Calculated properties

We ran DFT-LDA on ordered Sn0.1Si0.4Ge0.5 in Imm2, #44 and found that its calculated Eg^dir is 0.238 eV.
When cubic SrTiO3 in Pm-3m, #221 (under uniaxial strain of +3% in the [001] direction, other dimensions fixed) is calculated with GW (G0W0@PBE), the calculated Eg^dir is 3.479 eV. Measurements on unstrained SrTiO3 (cubic perovskite, Pm-3m) find a smallest direct gap of 3.75 eV (Γ-Γ).
When perovskite CsCdF3 is calculated with GW (G0W0@PBE), the calculated Eg^dir is 7.469 eV.
We ran r2SCAN meta-GGA on rock-salt PbSe in Fm-3m and found that its calculated Eg^dir is 0.651 eV. Measurements on PbSe (Fm-3m) find a smallest direct gap of 0.29 eV (rocksalt, 300 K).
We ran GGA-PBE on Sr4AlGa3Si4H4 in P3m1, #156 and found that its calculated Eg^dir is 1.053 eV.
When SnZnO2 in P21/m, #11 is calculated with DFT-LDA (remark: doubtful), the calculated Eg^dir is 1.488 eV.
We ran GGA-PBEsol on TiO2 in P3121 (-2% biaxial strain in the (0001) plane) and found that its calculated Eg^dir is 3.545 eV. Measurements on unstrained TiO2 (anatase, I41/amd) find a smallest direct gap of 3.98 eV (experiment quoted from earlier work).
When GaBNP in P-6m2, #187 ((0001)-plane biaxial strain: +0.5%) is calculated with HSE06@PBE, the calculated Eg^dir is 1.358 eV.
We ran GGA-PBEsol on InGaAsP in Pmm2, #25 and found that its calculated Eg^dir is 0.261 eV.
We ran r²SCAN+D3(BJ) on K4ZnP2 in R-3m, #166 and found that its calculated Eg^dir is 1.467 eV.
We ran HSE06 hybrid DFT on In3As2P in P3m1, #156 and found that its calculated Eg^dir is 0.709 eV. Measurements on In3As2P (alloy, F-43m) find a band gap of 0.7 eV (0 K, transmission edge and photoluminescence).
When HfSn3O8 in I-42m, #121 (in the HfZr3O8 lattice) is calculated with GGA-PBEsol, the calculated Eg^dir is 2.009 eV.
We ran HSE06 hybrid DFT on Bi4PO4Br in C2/m, #12 and found that its calculated Eg^dir is 0.857 eV.
We ran GGA-PBE on AgAlO2 in R3m, #160 (P = 3 GPa) and found that its calculated Eg^dir is 1.688 eV.
We ran GGA-PBE on anatase-type ZrO2 ((001)-plane biaxial strain: +2%) and found that its calculated Eg^dir is 3.756 eV. In the lab, unstrained ZrO2 (monoclinic, P21/c) shows a smallest direct gap of 5.3 eV (electron energy loss spectroscopy).
When RbAlSiO4 in P63, #173 is calculated with GGA-PBE, the calculated Eg^dir is 4.588 eV.